{"compound": "molybdenum sulfoselenide", "space_group": "P6̄m2, hexagonal", "method": "r2SCAN", "ρ [g/cm3]": 5.65, "formation energy with respect to competing phases [meV/atom]": 14, "cohesive energy of the solid [eV per atom]": 4.55}
{"compound": "PaIrSi", "space_group": "F4̄3m, cubic", "method": "r2SCAN", "ρ [g/cm3]": 11.64, "formation energy with respect to competing phases [meV/atom]": 301, "cohesive energy of the solid [eV per atom]": 6.76}
{"compound": "Ti2ZnN", "space_group": "Cmcm", "system": "slab: large", "method": "RPBE", "RPBE adsorption energy of H [eV]": -0.47}
{"compound": "Sr₂BiAlO₆", "space_group": "Fm3̄m, cubic", "system": "neutral vacancy on the oxygen sublattice", "method": "r²SCAN with the RPA's correction", "RPA-corrected E_f(V_O) [eV]": 1.79}
{"compound": "SiOS₃", "space_group": "P3₁, trigonal", "method": "HSE06", "theoretical electronic band gap [eV]": 2.83}
{"compound": "Sr₁₆Bi₇PdPtSc₇O₄₈", "space_group": "P1̄, triclinic", "method": "r2SCAN", "formation energy from the elements [eV per atom]": -2.54}
{"compound": "NaY₇Ag₂Si₆As₄", "space_group": "Cm, monoclinic", "method": "r2SCAN", "ρ [g/cm3]": 5.01, "formation energy with respect to competing phases [meV/atom]": 47, "cohesive energy of the solid [eV per atom]": 4.75, "DOS at E_F [per eV per atom]": 0.27}
{"compound": "Zn15Sn8GeO32", "space_group": "C2/m", "method": "r²SCANh", "theoretical electronic band gap [eV]": 1.10}
{"compound": "SnSe", "space_group": "Pnma", "method": "HSE06+D3", "V/N [A^3/atom]": 25.1, "observed": "SnSe (Fm-3m): volume = 27.27 Å³/atom (diffraction)"}
{"compound": "Bi₄MgO₉", "space_group": "P2/c, monoclinic", "method": "r2SCAN", "V/N [A^3/atom]": 14.2}
{"compound": "Hf₂N₂S", "space_group": "P3̄m1, trigonal", "method": "r²SCAN+rVV10", "formation energy from the elements [eV per atom]": -2.04}
{"compound": "Th₃As₅S", "space_group": "P2₁/c, monoclinic", "method": "r2SCAN", "V/N [A^3/atom]": 24.1}